Simulation summary

Cu3MnCr4O12 [Im-3]
functional: r²SCAN
mass density: 5.76 g/cc
energy above the lowest-energy combination of other phases: 102 meV atom⁻¹
cohesive energy: 4.84 eV per atom
electronic density of states at the Fermi level N(E_F): 0.54 per eV per atom

NaLiMn2N2 [P4mm]
functional: r2SCAN+rVV10
largest site-resolved magnetic moment: 3.34 μB
saturation magnetization: 0.00 T
magnetic energy difference ΔE = E_other − E_FM (lowest-energy other order): -633 meV per magnetic atom

D022 VPt3 [I4/mmm]
functional: GGA-PBE
net magnetization: 0.00 μ_B/atom
lab value: saturation moment per atom = 0.025 μB (4.2 K, high-field magnetization to 150 kOe)

Be2BCN [R3m]
functional: HSE06
volume per atom: 6.8 Å^3/atom

Ca3LaAs3 [R3c]
functional: r²SCAN
mass density: 4.33 g/cc
energy above the lowest-energy combination of other phases: 5 meV atom⁻¹
cohesive energy: 4.19 eV per atom

YBiTe3 [R-3m]
functional: HSE06
calculated minimum direct band gap: 1.40 eV

ZrVGe [I4/mmm]
functional: GGA-PBEsol
formation energy from the elements: -0.73 eV per atom

PbSnS3 [C2/m]
functional: r2SCAN+rVV10
formation energy from the elements: -0.50 eV per atom

A15 V3Sb [Pm-3n]
functional: GGA-PBEsol
formation energy from the elements: -0.26 eV per atom

VBe12 [I4/mmm]
functional: r2SCAN+rVV10
mass density: 2.46 g/cc
energy above the lowest-energy combination of other phases: -13 meV atom⁻¹
cohesive energy: 4.08 eV per atom
electronic density of states at the Fermi level N(E_F): 0.14 per eV per atom
lab value: density = 2.35 g/cm³ (specific gravity)

FeS2O6F2 [P-1], element: Fe
functional: r2SCAN+U+V
average linear-response Hubbard U (r2SCAN): 7.43 eV
average metal–ligand intersite Hubbard V from linear response (r2SCAN): 1.33 eV

RbFe2Se3 [Cmcm]
functional: r2SCAN+rVV10
formation energy from the elements: -0.79 eV per atom

Re2Fe3Si [P63/mmc]
functional: r²SCAN
compression modulus: 252 GPa

Lu2MgTiO6 [P21/c]
functional: r²SCAN
mass density: 7.87 g/cc
energy above the lowest-energy combination of other phases: -4 meV atom⁻¹
cohesive energy: 6.77 eV per atom

InPBr [P-3m1]
functional: r2SCAN+rVV10
calculated smallest direct bandgap minus fundamental bandgap of an isolated layer: 0.00 eV
single-layer E_vac − E_VBM (E_vac − E_F for a metal): 6.73 eV
vacuum level offset ΔE_vac between the two sides of an isolated layer: 0.00 eV
calculated bandgap difference ΔE_g (isolated layer minus bulk crystal): 0.03 eV
areal magnetization of an isolated monolayer: 0 μB per nm²

LiLuGe2O6 [P-31c], compare: mixture
functional: PBE against the same mixture
PBE decomposition energy E_d (compound minus competing-phase mixture): 37 meV atom⁻¹